First-principles data

According to PET-OMat-S (machine-learned potential), ScGa3C3 in P63/mmc, No. 194 (remark: without LO-TO splitting) has a highest phonon wavenumber at q = 0 (without LO–TO splitting) of 658 cm-1. According to DFT-PBEsol, CaCd2AsSb in P3m1, No. 156 (on the lattice of CaMg2AsSb) has a mean distance to the closest neighbouring atom of 2.828 angstrom and a mean first-shell distance at the Cd site of 2.914 angstrom. According to OFR2, SrPtCd6 in P4/mmm (on the lattice of SrPtIn6) has a density of states within about 0.2 eV of the Fermi energy of 0.535 states/eV per atom. At the DFT-PBEsol level, Ti2TaAl in P4/mmm, No. 123 shows a second-order elastic constant C13 of 101.1 GPa, a second-order elastic constant C33 of 188.2 GPa, a second-order elastic constant C44 of 86.60 GPa and a VRH Poisson's ratio of 0.319. At the rSCAN level, MnCoFe2 in P4/mmm, No. 123 (-0.75% uniaxial strain along [001]) shows a density of states within about 0.2 eV of the Fermi energy of 0.492 states/eV per atom, an average Fermi velocity of 2.713 10⁵ m/s, a near-EF spin polarization of 63.89 % and a maximum spin magnetic moment on a single atom of 2.754 μB. According to DFT-r2SCAN, InTeO3H in P-1, No. 2 has a heat of formation of -1.00 eV per atom. According to MACE-MPA-0 (machine-learned potential), ordered Sn0.75Ge0.25Te in P2/c, No. 13 (+1.5% uniaxial strain along [001]) has an E_strain of 0.807 meV per atom and a σ (uniaxial, tension positive) of 0.564 GPa. At the DFT (LDA) level, Ni2Pd2GeSi in P4/mmm, No. 123 shows a density of states within about 0.4 eV of the Fermi energy of 0.471 states/eV per atom. According to DFT-PBEsol, Ir5Pd in P4/mmm, No. 123 (on the lattice of Pt5Pd) has a B0 of 253 GPa. According to DFT-r2SCAN, Ba2Li2STeF2 in P4mm, No. 99 has a heat of formation of -2.68 eV per atom. According to r2SCAN+D3(BJ), InSbS in C2/m, No. 12 has an a-axis lattice constant of 12.24 angstrom, a lattice parameter b of 3.988 angstrom, a lattice parameter c of 7.876 angstrom, a density ρ of 5.035 g/cm³, a mean distance to the closest neighbouring atom of 2.626 angstrom and a ∠(a, c) of the conventional cell of 112.9 deg. At the r2SCAN+D3(BJ) level, NaNbS2 in P-6m2 shows a calculated energy gap of 0.70 eV. According to DFT-PBEsol, Y2Hf2Co3 in R-3m, No. 166 has a heat of formation of -0.31 eV per atom. According to DFT-r2SCAN, Au6In5 in C2/m, No. 12 (-3% uniaxial strain along [100]) has an a-axis lattice constant of 27.93 angstrom, a lattice parameter b of 4.542 angstrom, a lattice parameter c of 3.668 angstrom, a density ρ of 12.56 g/cm³, a mean distance to the closest neighbouring atom of 2.736 angstrom and a shortest Au–X distance (X in the first shell) of 2.729 angstrom. At the DFT-r2SCAN level, MgCdZn5O7 in R3m (at 5 GPa) shows an average volume per atom of 12.0 Å³/atom. At the DFT-PBEsol level, Nb2W5 in R-3m, No. 166 (-1% biaxial strain in the (11-20) plane) shows a density of states within about 0.2 eV of the Fermi energy of 0.411 states/eV per atom, an E_strain of 5.052 meV per atom and an average in-plane stress (tensile positive) of -4.827 GPa. At the PBE0 level, Hg5ZnSTe5 in P3m1, No. 156 shows an average volume per atom of 32.6 Å³/atom. According to DFT-r2SCAN, fluorite-type AuIn2 (+3.6% shear strain between [001] and [110]) has a shearing stress of 0.759 GPa. At the PET-OMat-S (machine-learned potential) level, ordered Cu4Sn0.5Ge0.5 in P422, No. 89 (+1% uniaxial strain along [110]) shows an average volume per atom of 14.5 Å³/atom. In experiments on MnGa4 (Im-3m), a = 5.596 Å (cubic PtHg4 type, 300 K, powder X-ray diffraction). According to DFT-PBEsol, MnGa4 in Im-3m, No. 229 has an a-axis lattice constant of 5.536 angstrom, a density ρ of 6.535 g/cm³ and a mean distance to the closest neighbouring atom of 2.397 angstrom. At the BEEF-vdW level, Ru2NiAgAl6 in Amm2, No. 38 (remark: doubtful: it includes the strain energy of another functional's geometry) shows a heat of formation of -0.45 eV per atom. At the DFT-r2SCAN level, Ca4Cu8SiGeAs6 in I-42m shows a calculated energy gap of 0.00 eV. As measured, MgGeO3 (Pbca) has an optical gap of 5.68 eV (polycrystal, 295 K, diffuse reflectance). According to DFT-r2SCAN, post-perovskite MgGeO3 has a calculated min. direct gap of 3.625 eV. At the mBEEF level, HfVO4 in C2/m, No. 12 shows a calculated energy gap of 0.94 eV. In experiments on unstrained TiCr2 (P63/mmc), the volume is 14.05 Å³/atom (diffraction). At the r2SCAN+rVV10 level, C14 TiCr2 (-3% biaxial strain in the (0001) plane) shows an average volume per atom of 12.8 Å³/atom. According to MACE-MPA-0 (machine-learned potential), Ba2LaTaO6 in P21/c, No. 14 (+2.25% shear strain between [001] and [010]) has an E_strain of 0.904 meV per atom and a shearing stress of 0.764 GPa. According to r2SCANh, RbInS2 in R-3m, No. 166 has a calculated energy gap of 2.98 eV. In the lab, AlTaNi2 (Fm-3m) shows a Debye temperature of 299 K (calorimetric, low-temperature specific heat). At the DFT-HSE06 level, AlTaNi2 in P4/mmm shows a Debye temperature from elastic constants of 383.5 K. According to DFT (LDA), MgCd2HgS4 in I-42m, No. 121 (-0.8% uniaxial strain along [100]) has an electron band mass of 0.12 m₀. At the MACE-MPA-0 (machine-learned potential) level, MgBeZn2Se4 in Ama2, No. 40 shows an average volume per atom of 22.8 Å³/atom. At the vdW-DF-C09 level, ordered VS0.5Se1.5 in Pmm2, No. 25 (on the lattice of Mo2SSe3) shows a magnetic moment per atom of 0.27 Bohr magnetons per atom. According to DFT-PBEsol, Mg2Pb2ZnSe5 in Imm2, No. 44 has a heat of formation of -0.67 eV per atom.